crystal & space group & system & method & remark & highest-frequency Γ mode without LO–TO splitting [cm-1] & experimental value \\
\hline
A15 AuTa₃ & - & - & PET-OMAD-S (machine-learned potential) & without LO-TO splitting & 231 & - \\
magnesium tin nitride & R-3m & - & PET-OMat-S (machine-learned potential) & without LO-TO splitting & 566 & - \\
B2 MgAg & Pm-3m & +4.5% biaxial strain in the (001) plane & DFT-PBEsol & doubtful: the k-mesh, or the interpolation on it, may be too coarse; without LO-TO splitting & 194 & - \\
PbHgO2 & R-3m & on the lattice of BaHgO2 & DFT-r2SCAN & without LO-TO splitting & 580 & - \\
rutile tin(IV) oxide & P4₂/mnm & -0.5% uniaxial strain along [001] & AM05 & without LO-TO splitting & 719 & unstrained SnO2 (P42/mnm): highest zone-centre phonon = 781 cm⁻¹ (Raman) \\
L12 Pd₃Sc & Pm-3m & - & DFT-PBEsol & without LO-TO splitting & 216 & - \\
Ru₂LuSi₂ & I4/mmm & - & DFT-PBEsol & without LO-TO splitting & 432 & - \\
rock salt scandium monoarsenide & Fm-3m & - & DFT-PBEsol & without LO-TO splitting & 249 & - \\
alpha-lithium iodate & - & - & DFT-PBEsol & without LO-TO splitting & 782 & highest zone-centre phonon = 848 cm⁻¹ (single crystal, E1 polar mode, Raman) \\
Al₂AsSb & P-4m2 & - & PET-OMat-S (machine-learned potential) & without LO-TO splitting & 349 & - \\
LiBSiO₄ & I-4 & +1.6% biaxial strain in the (001) plane & DFT-PBEsol & without LO-TO splitting & 976 & - \\
wurtzite gallium monophosphide & P6₃mc & - & DFT-PBEsol & without LO-TO splitting & 366 & GaP (zinc blende, F-43m): highest zone-centre phonon = 367.3 cm⁻¹ (300 K, Raman scattering) \\
Ta2VMoC2 & P3m1 & - & MACE-MPA-0 (machine-learned potential) & without LO-TO splitting & 599 & - \\
Cu₂AgTi & I-4m2 & - & PET-OMat-S (machine-learned potential) & without LO-TO splitting & 243 & - \\
PbAs₂O₆ & P-31m & - & PET-OMAD-S (machine-learned potential) & without LO-TO splitting & 706 & - \\
B2 PdCu & Pm-3m & +2.4% biaxial strain in the (001) plane & DFT-PBE & without LO-TO splitting & 215 & - \\